Computed values

Crystal  Symmetry  Case  experiment  Theory  Remark  Result
Cs4AuBr3  Cmmm  -  -  GAM  -  heat of formation -1.47 eV/atom
SrAl2SiSn  P3m1  -  -  r2SCAN  -  a-axis lattice constant 4.352 angstrom; unit-cell parameter c 7.695 angstrom; mass per unit volume 3.793 g/cm^3; nearest-neighbor distance averaged over all atoms 2.724 angstrom
CsRbAg2Te2  P-3m1  -  -  MS-PBEl  -  mean atomic volume 37.5 Å³ per atom
CdGa2SiO6  #146  -  -  r2SCAN  doubtful  harmonic mean of the directional hole effective masses 2.010 m_0
Sr-Ag-Sn compound SrAgSn  #44  -  -  LDA (VWN)  -  theoretical E_g 0.00 eV
B1 ScS  -  -  -  AM05  without LO-TO splitting  highest phonon wavenumber at q = 0 (without LO–TO splitting) 323 cm-1
sodium lithium phosphide (NaLi2P)  #160  -  -  MACE-MPA-0 (machine-learned potential)  -  frequency of the lowest Γ-point optical mode (negative values denote imaginary frequencies) 108.5 cm-1
gadolinium gallium oxide (GdGaO3)  #167  -  -  HSE06  -  heat of formation -2.73 eV/atom
C54 TiSi2  #70  under uniaxial strain of -2.4% in the [100] direction  unstrained TiSi2 (Fddd): volume = 14.14 Å³/atom (diffraction)  r2SCAN  -  mean atomic volume 13.7 Å³ per atom
lithium fluoride (LiF)  #225  (110) in-plane biaxial strain of +0.8%  unstrained LiF (NaCl structure, Fm-3m): band gap = 13.6 eV  v2-sregTM  -  theoretical direct gap E_g,dir 9.216 eV
V  #229  body-centred cubic before optimization  -  PBEsol  -  density of states N(E) averaged over approximately E_F ± 0.2 eV 1.748 states/eV per atom; mean Fermi speed 4.057 10⁵ m/s
Ba2TeS  P4/mmm  -  -  B1WC  doubtful: it includes the strain energy of another functional's geometry  mixing energy relative to BaTe and BaS in the Fm-3m structure 92.69 meV atom⁻¹
ScBrI2  #8  -  -  r²SCAN+D3(BJ)  -  a-axis lattice constant 13.96 angstrom; lattice parameter b 4.406 angstrom; unit-cell parameter c 6.159 angstrom; mass per unit volume 3.674 g/cm^3; nearest-neighbor distance averaged over all atoms 2.576 angstrom; ⟨d_NN⟩ for Br 2.419 angstrom
sodium indium gallium chloride (NaIn2GaCl4)  #10  -  -  OFR2  -  electron effective mass m* 0.31 m_0
Ba-Al-Sn compound Ba2Al3Sn  #25  -  -  PBEsol+D3(BJ)  -  heat of formation -0.34 eV/atom
NaMnSb  P4/nmm  -  ordered moment = 4.08 μB (PbFCl type, for Mn, extrapolated to 0 K)  r2SCAN  not the ground state  density of states N(E) averaged over approximately E_F ± 0.2 eV 0.134 states/eV per atom; spin polarisation of the electronic states near the Fermi level -37.57 %; largest atomic spin magnetic moment 4.613 μB